Task: estimate the r2SCAN result for a (101)-oriented film of Co₂GdB₂ (about 10 Å thick, with Pt for the outermost Co).
Answer: density of states within about 0.2 eV of the Fermi level 0.539 states/eV per atom, spin polarisation near the Fermi level 27.37 % and largest spin moment on one atom 7.133 μB

Task: estimate the PBEsol result for triclinic Cu₃Au₂Pt₂ (100) in P1̄, triclinic (8.1 Å film).
Answer: density of states within about 0.2 eV of the Fermi level 0.555 states/eV per atom

Q: What does PBEsol give for rhombohedral Cu₃Ni₂Mg (0001) in R3̄m, rhombohedral (18.8 Å film) (remark: doubtful)?
A: The density of states within about 0.2 eV of the Fermi level is 0.694 states/eV per atom.

Task: estimate the optB86b-vdW result for MoMn2Ga in Fm-3m (remark: doubtful).
Answer: density of states within about 0.2 eV of the Fermi level 1.060 states/eV per atom, mean Fermi velocity 1.984 10⁵ m/s, spin polarisation near the Fermi level -5.90 % and largest spin moment on one atom 2.785 μB

Q: What does HSE06 give for tetragonal RhZrMg₂ (110) in P4mm, tetragonal (6.9 Å film)?
A: The density of states within about 0.2 eV of the Fermi level is 0.447 states/eV per atom.

Q: What does r2SCAN+rVV10 give for tetragonal NiRh₈ (110) in I4/mmm, tetragonal (11.3 Å film)?
A: The density of states within about 0.2 eV of the Fermi level is 1.554 states/eV per atom.

Task: estimate the SCAN+rVV10 result for the (010) surface of Y2PdAuAl4 in Amm2 (10.9 Å film).
Answer: density of states within about 0.2 eV of the Fermi level 0.368 states/eV per atom

Task: estimate the r2SCAN result for CrB-type vanadium monoboride (100) (7.5 Å film).
Answer: density of states within about 0.2 eV of the Fermi level 0.676 states/eV per atom

Q: What does BLYP give for orthorhombic RhIr₅ (110) in Amm2, orthorhombic (5.8 Å film)?
A: The density of states within about 0.2 eV of the Fermi level is 1.226 states/eV per atom.

Q: What does HSE06 give for cubic Pd₁₂Mo (001) in Im3̄, cubic (3.7 Å film)?
A: The density of states within about 0.2 eV of the Fermi level is 0.582 states/eV per atom.

Q: What does PBEsol+SOC give for cubic CoIrSc₂ (110) in Fm3̄m, cubic (4.4 Å film)?
A: The density of states within about 0.2 eV of the Fermi level is 0.796 states/eV per atom and the largest spin moment on one atom is 0.002 μB.

Task: estimate the r2SCAN+rVV10 result for tetragonal Nb₂Ti₂CN₃ (110) in P4mm, tetragonal (4.3 Å film).
Answer: density of states within about 0.2 eV of the Fermi level 0.584 states/eV per atom

Task: estimate the LDA result for orthorhombic CoMgAs (010) in Pnma, orthorhombic (3.9 Å film).
Answer: density of states within about 0.2 eV of the Fermi level 0.748 states/eV per atom

Task: estimate the PBEsol result for a (110)-oriented film of Zr₄ScN₅ (about 10 Å thick ({210} on the underlying cubic axes), with O for the outermost N).
Answer: density of states within about 0.2 eV of the Fermi level 0.445 states/eV per atom

Task: estimate the LDA result for a nanosheet of rhombohedral Ta₂CSb₂ in R3̄m, rhombohedral (1 layer).
Answer: density of states within about 0.2 eV of the Fermi level 0.426 states/eV per atom

Task: estimate the LDA result for trigonal V₃TiC₂P₂ (112̄0) in P3m1, trigonal (6.1 Å film).
Answer: density of states within about 0.2 eV of the Fermi level 0.707 states/eV per atom

Task: estimate the PBEsol result for tetragonal FeHfGe (001) in P4/nmm, tetragonal (12.4 Å film).
Answer: density of states within about 0.2 eV of the Fermi level 0.422 states/eV per atom

Q: What does PBEsol give for rhombohedral In₆Ag₇ (101̄1) in R3̄m, rhombohedral (14.4 Å film)?
A: The density of states within about 0.2 eV of the Fermi level is 0.285 states/eV per atom.

Task: estimate the mBEEF result for cubic RuV₃ (110) in Fm3̄m, cubic (6.3 Å film).
Answer: density of states within about 0.2 eV of the Fermi level 1.226 states/eV per atom

Q: What does rVV10 give for a nanosheet of trigonal FeTaTe₂ in P3m1, trigonal (3 layers)?
A: The density of states within about 0.2 eV of the Fermi level is 0.497 states/eV per atom, the spin polarisation near the Fermi level is -65.11 % and the largest spin moment on one atom is 1.012 μB.

Task: estimate the HSE06 result for rhombohedral Cu₄BaAs₂ in R3̄m, rhombohedral.
Answer: density of states within about 0.2 eV of the Fermi level 0.135 states/eV per atom

Q: What does GAM give for a (100)-oriented film of GaCu₂Ca₂ (about 8 Å thick, with Mg for the outermost Ca)?
A: The density of states within about 0.2 eV of the Fermi level is 0.540 states/eV per atom.

Task: estimate the r2SCAN result for rhombohedral PtCsF₆ in R3̄m, rhombohedral.
Answer: density of states within about 0.2 eV of the Fermi level 1.693 states/eV per atom

Task: estimate the HSE06 result for tetragonal NiCo₅Ir in I4mm, tetragonal.
Answer: density of states within about 0.2 eV of the Fermi level 0.441 states/eV per atom, spin polarisation near the Fermi level -43.53 % and largest spin moment on one atom 2.109 μB

Task: estimate the PBEsol+SOC result for TbZrSb in I4/mmm.
Answer: density of states within about 0.2 eV of the Fermi level 3.341 states/eV per atom, largest spin moment on one atom 5.735 μB and largest orbital moment on one atom, in size 1.829 μB
Experimentally, it has an ordered moment of 5.6 μB (powder, for Tb, 2 K, neutron diffraction).

Task: estimate the r2SCAN result for a (001) film of PtN2 (about 12 Å thick, with P for the outermost N).
Answer: density of states within about 0.2 eV of the Fermi level 0.325 states/eV per atom

Q: What does PBEsol give for the (11-20) surface of BaPdZn2 in R3m (8.8 Å film)?
A: The density of states within about 0.2 eV of the Fermi level is 0.606 states/eV per atom.

Q: What does PBEsol give for tetragonal SnGa₆ (100) in P4/nbm, tetragonal (8.6 Å film) (remark: doubtful)?
A: The density of states within about 0.2 eV of the Fermi level is 0.430 states/eV per atom.

Task: estimate the v2-sregTM result for the (110) surface of In3Ga2Te5 in I4/mmm (6.1 Å film) (remark: doubtful).
Answer: density of states within about 0.2 eV of the Fermi level 0.367 states/eV per atom

Q: What does PBEsol give for the (110) surface of NbRh in P21/m (9.5 Å film)?
A: The density of states within about 0.2 eV of the Fermi level is 0.962 states/eV per atom.

Q: What does vdW-DF give for monoclinic Cu₃NiLa₃ (001) in C2/m, monoclinic (14.5 Å film)?
A: The density of states within about 0.2 eV of the Fermi level is 0.849 states/eV per atom.

Task: estimate the r2SCAN result for tetragonal CrZrB (001) in P4/nmm, tetragonal (6.7 Å film).
Answer: density of states within about 0.2 eV of the Fermi level 0.789 states/eV per atom